First-principles data

Sr8BiSb3O2 (Amm2) | MS-PBEl (remark: doubtful: it includes the strain energy of another functional's geometry) | formation energy from the elements -1.6 eV/atom
InNb6Ta (Pm-3), neutral nitrogen interstitial (N_i), 32-atom supercell | SOGGA | DOS within ~0.4 eV of EF 0.888 states/eV per atom
SnO2 (I41/amd) | rigid-ion Morse (force field) | atomic volume 29 Å3/atom; vs expt.: SnO2 (P42/mnm): volume = 11.97 Å³/atom (diffraction)
Ca2PtPd3Al4 (P-4m2) | DFT (PBEsol) | DOS within ~0.4 eV of EF 0.498 states/eV per atom
Sc2AsPO8 (Amm2) | DFT (PBEsol) | mean high-frequency relative permittivity 3.642 | direction-averaged n(0) 1.909
Sn2AuSb (R-3m), neutral hydrogen interstitial (H_i), pure-element reservoirs, 28-atom supercell | DFT (PBEsol) | formation enthalpy 0.7 eV
CdTlRbSe2 (C2/m), arsenic substitutional on selenium (As_Se) (3-fold site), 1 of 12 replaced | HISS | calculated HOMO-LUMO gap 1.116 eV | net spin magnetization integrated over the cell 1 μB | largest local spin magnetic moment μ_spin 0.390 μB
Zn3BaP3 (Pm-3n), indium substitutional on zinc (In_Zn), 1 of 12 replaced | DFT (r2SCAN) | average of the 4 shortest interatomic distances from the doping site 2.525 angstrom | volume change per atom 2.917 %
In6NP5 (P3m1), silicon substitutional on nitrogen (Si_N), 1 of 4 replaced | hybrid DFT (HSE06) | calculated maximum gap around the Fermi energy 0.242 eV | calculated HOMO-LUMO gap 0.242 eV | largest local spin magnetic moment μ_spin 0.295 μB
BeSrAsH (P3m1) | DFT (PBEsol) | bulk elastic modulus 63 GPa
SnZnCu2Se4 (I-42m), rhodium substitutional on copper (Rh_Cu), doped with 25% rhodium | optB86b-vdW (remark: doubtful) | net spin magnetization integrated over the cell 0.256 μB | largest local spin magnetic moment μ_spin 0.145 μB
Pb5S2Se2Te (Cm), neutral S-on-Se antisite (site 2 of 2), 30-atom cell, from the pure elements | hybrid DFT (HSE06) (remark: doubtful: it includes the strain energy of another functional's geometry) | formation enthalpy 0.2 eV